First-principles data

optB88-vdW gives CoRh2Ni3Zn6 (Immm, No. 71) an electronic DOS in a window of about ±0.4 eV centered on the Fermi energy of 0.559 states/eV per atom.

SevenNet-0 (machine-learned potential) gives Ti3Zn2Al (P4/mmm, No. 123) an incompressibility of 125 GPa.

MACE-MPA-0 (machine-learned potential) gives Sc2GeO (P63/mmc, No. 194) a mean atomic volume of 15 Å³ per atom.

r2SCAN gives wurtz-stannite Cu2CdSiS4 (uniaxial strain ε = +0.75% along [010]) a strain energy per atom of 0.267 meV atom⁻¹ and a σ_uniaxial (tensile > 0) of 0.600 GPa.

HISS predicts that ZrNbRu (I4mm, No. 107) has a C13 of 130.3 GPa, a C33 of 313.2 GPa, a C44 of 114.0 GPa, a Poisson's ratio (Hill) of 0.267, a longitudinal acoustic velocity (polycrystalline average) of 6.222 km s⁻¹ and a S-wave velocity of the polycrystalline material of 3.507 km s⁻¹.

PBEsol gives GaAlNAs (R3m, No. 160) (shear strain of +2.4% between the [0001] and [11-20] directions) an electrical resistivity at 300 K of 49 micro-ohm cm.

PBEsol predicts that BaAg2Sn2 (I4/mmm, No. 139) (under biaxial strain of +0.75% in the (100) plane) (remark: without LO-TO splitting) has an ω_max(Γ) of 152 1/cm.

r²SCAN+D3(BJ) predicts that ordered Al2Se1.5S1.5 (Cm, No. 8) (uniaxial strain ε = +1% along [001]) (remark: without LO-TO splitting) has an ω_max(Γ) of 513 1/cm.

LDA predicts that ZrTiAg (P4/nmm, No. 129) has an electronic DOS in a window of about ±0.2 eV centered on the Fermi energy of 0.691 states/eV per atom.

PBEsol predicts that Nb2CSi (Imm2, No. 44) has a formation energy from the elements of -0.3 eV per atom.

PBEsol predicts that Cu2ZnSiS4 (Pc) (+2.4% biaxial strain in the (100) plane) has a frequency of the lowest Γ-point optical mode (negative values denote imaginary frequencies) of 68.87 1/cm, a mean high-frequency relative permittivity of 7.809 and a n_∞ (orientational average) of 2.795.

r2SCAN gives CsInSe (Cmcm, No. 63) a frequency of the lowest Γ-point optical mode (negative values denote imaginary frequencies) of 35.47 1/cm.

PBEsol gives CaCd3O4 (Pm-3m, No. 221) (remark: without LO-TO splitting) an ω_max(Γ) of 388 1/cm.

vdW-DF3-opt1 gives Cd2Ga2O5 (R3m, No. 160) a mean atomic volume of 13 Å³ per atom.

PBEsol predicts that MgPt2In (I4/mmm, No. 139) has a C13 of 134.4 GPa, a C33 of 219.7 GPa, a C44 of 78.03 GPa, a direction-averaged ω_p of 6.806 eV, a bare in-plane plasma frequency ω_p,ab of 5.417 eV and a ħω_p,c of 8.960 eV.

HSE06 predicts that Ta3W5 (P4/mmm, No. 123) has a theoretical VBM–CBM gap of 0.0 eV.

r²SCAN+D3(BJ) predicts that Be4SO3 (Amm2) (-1% biaxial strain in the (001) plane) has a static relative permittivity of 9.

HSE06 gives ZnSiSb2 (I-42d, No. 122) a theoretical VBM–CBM gap of 1.2 eV.

PET-OMat-S (machine-learned potential) gives LuTiAl6 (P-6m2, No. 187) a G_Hill of 56.20 GPa, an aggregate Young's modulus Y (VRH) of 137.6 GPa, a C11 of 155.5 GPa, a C12 of 46.29 GPa, a C13 of 51.15 GPa and a C33 of 140.9 GPa.

LDA predicts that wurtzite GaP has a formation energy from the elements of -0.4 eV per atom. Experiment gives GaP (cubic, F-43m) a formation enthalpy of -102 kJ/mol, or -0.529 eV/atom.

BEEF-vdW gives SrCuAgGeS3Se (P1, No. 1) (under an applied pressure of 2 GPa) a theoretical VBM–CBM gap of 0.6 eV.

TM predicts that TaRu (Cmmm) has a mean atomic volume of 16 Å³ per atom. Experimentally, TaRu (P4/mmm) has a volume of 15.96 Å³/atom (diffraction).

PBEsol predicts that Hf3TiN (Pm-3m, No. 221) has an incompressibility of 161 GPa.

PBEsol0 predicts that NaCuHgHfSSe3 (P1, No. 1) has a theoretical VBM–CBM gap of 2.2 eV.

PBEsol predicts that SrPdAuSi2 (I-4m2, No. 119) (+2.4% strain along the [110] axis, no transverse cell relaxation) (remark: without LO-TO splitting) has an ω_max(Γ) of 335 1/cm.

HSE06 predicts that YAgCuSi2 (I-4m2, No. 119) has a frequency of the lowest Γ-point optical mode (negative values denote imaginary frequencies) of 113.7 1/cm.

PBEsol predicts that Hf2Ta3WC6 (P-3m1, No. 164) (remark: without LO-TO splitting) has an ω_max(Γ) of 699 1/cm.

MACE-MPA-0 (machine-learned potential) predicts that ordered Sn1.5Ge0.5C (Imm2, No. 44) has a frequency of the lowest Γ-point optical mode (negative values denote imaginary frequencies) of 79.53 1/cm.

MACE-MPA-0 (machine-learned potential) predicts that Ga2B5As2Sb5 (R3m, No. 160) (remark: doubtful: it relaxed to a cell whose proportions differ from the given one's by over 8%) has a frequency of the lowest Γ-point optical mode (negative values denote imaginary frequencies) of 25.00 1/cm.

PBEsol predicts that Pb2Cl5F (I4mm, No. 107) has an electron effective mass of 0.36 m0.

MACE-MPA-0 (machine-learned potential) gives A15 Ta3Au (under biaxial strain of -1% in the (001) plane) a frequency of the lowest Γ-point optical mode (negative values denote imaginary frequencies) of 52.21 1/cm.

HSE06+D3(BJ) predicts that LiH2N (P-421m) (remark: doubtful: it includes the strain energy of another functional's geometry) has a formation energy from the elements of -0.6 eV per atom. As measured, LiH2N (I-4) has a formation enthalpy of -179.5 kJ/mol (powder, 298.15 K, National Bureau of Standards selected thermochemical value).